Simulation summary

* InGaPAs (space group R3m), -0.5% biaxial strain in the (0001) plane: DFT (PBE) (remark: without LO-TO splitting) highest-frequency Γ mode without LO–TO splitting 326 cm^-1
* HgZn5S3Se3 (space group P3m1): Stillinger-Weber (force field) (remark: without LO-TO splitting) highest-frequency Γ mode without LO–TO splitting 438 cm^-1
* SrAl$_{2}$Si$_{2}$ (space group P$\bar{3}$m1): r2SCAN meta-GGA (remark: without LO-TO splitting) highest-frequency Γ mode without LO–TO splitting 374 cm^-1
* KCo$_{2}$In$_{9}$ (space group P6/mmm), at 1 gigapascals: PET-MAD-S 1.6 (machine-learned potential) (remark: without LO-TO splitting) highest-frequency Γ mode without LO–TO splitting 272 cm^-1
* B2 RuAl, -1.2% uniaxial strain parallel to [110]: PET-MAD-S 1.6 (machine-learned potential) (remark: without LO-TO splitting) highest-frequency Γ mode without LO–TO splitting 334 cm^-1
* IrCoNi$_{2}$Si$_{4}$ (space group Pm): SevenNet-0 (machine-learned potential) (remark: without LO-TO splitting) highest-frequency Γ mode without LO–TO splitting 414 cm^-1
* Ti$_{2}$ZrTa$_{2}$Si$_{5}$ (space group R3m): PET-OMAD-S (machine-learned potential) (remark: without LO-TO splitting) highest-frequency Γ mode without LO–TO splitting 401 cm^-1
* ordered Sn$_{0.25}$Ge$_{0.25}$Si$_{0.5}$O$_{2}$ (space group Pm): rigid-ion Morse (force field) (remark: without LO-TO splitting) highest-frequency Γ mode without LO–TO splitting 969 cm^-1
* InSc$_{2}$BN$_{4}$ (space group Cm), +1.5% biaxial (010) strain at constant perpendicular cell length: DFT (PBEsol) (remark: without LO-TO splitting) highest-frequency Γ mode without LO–TO splitting 1023 cm^-1
* ZrNCl, 2D sheet, uniaxial ΔL/L$_{0}$ = -0.75% along the in-plane direction orthogonal to a shortest lattice vector: r2SCAN meta-GGA (remark: without LO-TO splitting) highest-frequency Γ mode without LO–TO splitting 665 cm^-1
* In3AlO6 (space group R3): DFT (PBE) (remark: without LO-TO splitting) highest-frequency Γ mode without LO–TO splitting 607 cm^-1
* MnFe3 (space group Cmmm): MEAM (force field) (remark: without LO-TO splitting) highest-frequency Γ mode without LO–TO splitting 247 cm^-1
* cubic BAs (space group F$\bar{4}$3m): DFT (PBE) (remark: without LO-TO splitting) highest-frequency Γ mode without LO–TO splitting 679 cm^-1 [experiment: highest zone-centre phonon = 698 cm⁻¹ (zinc blende, single crystal, 294 K, Raman spectroscopy)]
* Na$_{3}$TaNb$_{2}$O$_{9}$ (space group Cmmm): SevenNet-0 (machine-learned potential) (remark: without LO-TO splitting) highest-frequency Γ mode without LO–TO splitting 883 cm^-1
* Na$_{6}$AsBi (space group P$\bar{6}$m2): SevenNet-0 (machine-learned potential) (remark: without LO-TO splitting) highest-frequency Γ mode without LO–TO splitting 175 cm^-1
* TaIrCoNi (space group Pmmm): SevenNet-l3i5 (machine-learned potential) (remark: without LO-TO splitting) highest-frequency Γ mode without LO–TO splitting 227 cm^-1
* ordered HgS$_{0.5}$Se$_{0.5}$ (space group P$\bar{4}$m2), +0.5% uniaxial strain parallel to [001]: DFT (PBEsol) (remark: without LO-TO splitting) highest-frequency Γ mode without LO–TO splitting 227 cm^-1
* ordered In$_{0.5}$Ga$_{0.5}$Sb (space group P3m1): PET-OMAD-S (machine-learned potential) (remark: without LO-TO splitting) highest-frequency Γ mode without LO–TO splitting 197 cm^-1
* BaAlGe (space group P$\bar{6}$m2): r2SCAN meta-GGA (remark: without LO-TO splitting) highest-frequency Γ mode without LO–TO splitting 342 cm^-1
* ordered CdTe$_{0.5}$S$_{0.5}$ (space group P4/mmm): DFT (PBEsol) (remark: without LO-TO splitting) highest-frequency Γ mode without LO–TO splitting 169 cm^-1
* Zr$_{2}$InSe$_{3}$ (space group P$\bar{3}$m1): PET-OMat-S (machine-learned potential) (remark: without LO-TO splitting) highest-frequency Γ mode without LO–TO splitting 241 cm^-1
* NbRu$_{2}$Ti (space group Fm$\bar{3}$m): DFT-LDA (remark: without LO-TO splitting) highest-frequency Γ mode without LO–TO splitting 226 cm^-1
* WC-type MoP, -3% biaxial (10$\bar{1}$0) strain at constant perpendicular cell length: DFT (PBE) (remark: without LO-TO splitting) highest-frequency Γ mode without LO–TO splitting 441 cm^-1 [experiment: unstrained MoP (P-6m2): highest zone-centre phonon = 409 cm⁻¹ (single crystal, Raman at room temperature)]
* ZnS$_{2}$ (space group Pa$\bar{3}$): DFT (PBEsol) (remark: without LO-TO splitting) highest-frequency Γ mode without LO–TO splitting 480 cm^-1
* ordered AlP$_{0.5}$Sb$_{0.5}$ (space group P$\bar{4}$m2): PBEsol+D3(BJ) (remark: without LO-TO splitting) highest-frequency Γ mode without LO–TO splitting 402 cm^-1
* ordered In$_{0.5}$Ga$_{0.5}$N (space group P3m1): PBEsol+D3(BJ) (remark: without LO-TO splitting) highest-frequency Γ mode without LO–TO splitting 665 cm^-1
* ordered Sc$_{0.75}$Al$_{0.25}$N (space group Cmmm): PET-MAD-S 1.6 (machine-learned potential) (remark: without LO-TO splitting) highest-frequency Γ mode without LO–TO splitting 710 cm^-1
* SnGe2O6 (space group C2): rigid-ion Morse (force field) (remark: without LO-TO splitting) highest-frequency Γ mode without LO–TO splitting 1010 cm^-1
* Cu$_{2}$AgAl$_{2}$ (space group R$\bar{3}$m): EAM (force field) (remark: without LO-TO splitting) highest-frequency Γ mode without LO–TO splitting 258 cm^-1
* PtCo$_{3}$Si$_{4}$ (space group R3): GFN1-xTB (tight binding) (remark: without LO-TO splitting) highest-frequency Γ mode without LO–TO splitting 391 cm^-1
* SnPbGe2 (space group P-4m2): PET-OMat-S (machine-learned potential) (remark: without LO-TO splitting) highest-frequency Γ mode without LO–TO splitting 202 cm^-1
* In$_{2}$GaSb$_{3}$ (space group I$\bar{4}$m2): PET-MAD-S 1.6 (machine-learned potential) (remark: without LO-TO splitting) highest-frequency Γ mode without LO–TO splitting 203 cm^-1